First-principles data

[DFT-PBEsol] Hf3Al3C5 (P63/mmc, No. 194), (0001)-plane biaxial strain: +1%: mean density of states in a window of roughly ±0.4 eV centred on EF = 0.085 states/eV per atom, E_strained − E_unstrained = 3.702 meV per atom, mean in-plane stress σ∥ (positive = tensile) = 4.980 GPa
[vdW-DF2] RuIrO4 (Cmmm, No. 65), (100)-plane biaxial strain: -0.75%: mean density of states in a window of roughly ±0.2 eV centred on EF = 0.516 states/eV per atom, E_strained − E_unstrained = 2.264 meV per atom, mean in-plane stress σ∥ (positive = tensile) = -4.359 GPa
[DFT (LDA)] Cd2Zn2S3Se (Pm, No. 6): average volume per atom = 22.0 A^3/atom
[DFT-PBE] Na2KBiF6 (Fm-3m, No. 225): formation energy = -2.37 eV/atom
[PET-OMAD-S (machine-learned potential)] MgCo6Ge3Si3 (P-6m2, No. 187), under 1.5 GPa pressure: average volume per atom = 12.0 A^3/atom
[DFT-PBE] CuAu-ordered GaAlN2: crystal density = 4.624 g/cm3, average nearest-neighbor distance ⟨dNN⟩ = 1.923 Å, cell length a = 3.168 Å, cell length c = 4.462 Å, ⟨dNN⟩ (N site, 4-fold coordination) = 1.938 Å
[MACE-MPA-0 (machine-learned potential)] SiGe (P3m1, No. 156), (0001)-plane biaxial strain: +2% (remark: without LO-TO splitting): top zone-centre optical mode = 395 cm⁻¹ [experimental value: Si0.5Ge0.5 (diamond-type random alloy, Fd-3m): highest zone-centre phonon = 490 cm⁻¹ (film, 300 K, Raman scattering)]
[hybrid DFT (HSE06)] KTlAl2Cl8 (Cmmm, No. 65): computed band gap = 5.06 eV
[DFT-PBEsol] HfTiN2 (P-6m2, No. 187): mean density of states in a window of roughly ±0.2 eV centred on EF = 0.256 states/eV per atom
[PBE+D3(BJ)] PdAs2 (I4/mmm, No. 139), (001)-plane biaxial strain: +2.4% (remark: without LO-TO splitting): top zone-centre optical mode = 160 cm⁻¹
[PBE+U] Cr2Sb2Ga2O9 (Pbam, No. 55): largest local spin magnetic moment μ_spin = 2.900 μ_B
[Vashishta (force field)] 4H-SiC, (0001)-plane biaxial strain: -1.5%: average volume per atom = 10.1 A^3/atom [experimental value: unstrained SiC (27-layer polytype, R3m): volume = 10.34 Å³/atom (diffraction)]
[DFT-PBEsol] CdFeO2 (Pmmm, No. 47) (remark: doubtful: it includes the strain energy of another functional's geometry): formation energy = -0.80 eV/atom
[PET-OMat-S (machine-learned potential)] GeC7 (P-43m, No. 215): empirical Vickers hardness estimate = 43.34 GPa, longitudinal wave velocity of the polycrystalline aggregate = 12.39 km s⁻¹, polycrystalline transverse sound velocity = 7.979 km s⁻¹, elastic Debye temperature θD = 1350 K
[DFT-PBE] Cu2ZnSnS4 (I-42m), +1.6% biaxial strain in the (001) plane: cell length a = 5.554 Å, cell length c = 10.76 Å, crystal density = 4.397 g/cm3, average nearest-neighbor distance ⟨dNN⟩ = 2.356 Å, shortest Zn nearest-neighbour distance = 2.388 Å, distance from Zn to its farthest first-shell neighbor = 2.388 Å [experimental value: unstrained Cu2ZnSnS4 (I-42m): a = 5.434, c = 10.856 Å (single crystal, single-crystal diffraction); unstrained Cu2ZnSnS4 (kesterite, I-42m): density = 4.54 g/cm³ (powder, measured density, not X-ray, direct density measurement)]
[MACE-MPA-0 (machine-learned potential)] Pb2TiSnO6 (P4/mmm), at 2.5 GPa: average volume per atom = 13.0 A^3/atom